C18H10F8 (P-1): calculated and measured properties

Volume. In the lab it is 10.60 Å³/atom (100 K, diffraction). Calculations give 10.06 Å³/atom with r2SCAN+rVV10.